Computed values

mBEEF run on Mg₂Be₂ZnTe₅ in #160, pressure: 1 GPa finished: mean density of states in a window of roughly ±0.2 eV centred on EF = 0.227 states/eV per atom
SevenNet-0 (machine-learned potential) run on Ti2Co3Ge in P63/mmc finished: GH = 57.82 GPa, VRH Young's modulus = 157.7 GPa, elastic constant C11 = 283.4 GPa, elastic constant C12 = 140.8 GPa, elastic constant C13 = 146.4 GPa, elastic constant C33 = 308.9 GPa
LDA run on VInSbF6 in P3, spins up-up-down finished: magnetic moment per atom = 0.1 μB/atom
HISS run on Ga2PAs in Cm, +3% biaxial strain in the (010) plane finished: calculated band gap Eg = 1.8 eV [observed: unstrained Ga2PAs (alloy, F-43m): band gap 2.0 eV (300 K)]
PET-MAD-S 1.6 (machine-learned potential) run on ordered SrMg₀.₅Hg₀.₅As₂ in #119 (remark: without LO-TO splitting) finished: highest Γ-point phonon frequency = 267 1/cm
PBEsol run on VPt₂Al₄ in #166 (remark: not the ground state) finished: magnetic moment per atom = 0.0 μB/atom
PBEsol run on La₃Cu₂Zn₄ in #12 finished: Debye temperature derived from elastic moduli = 223.1 K
PBEsol run on LuZnGe in #194, fixed LaZnGe cell finished: mean density of states in a window of roughly ±0.2 eV centred on EF = 0.434 states/eV per atom, GH = 30.67 GPa, VRH Young's modulus = 72.75 GPa, elastic constant C11 = 110.6 GPa, elastic constant C12 = 42.59 GPa, elastic constant C13 = -0.25 GPa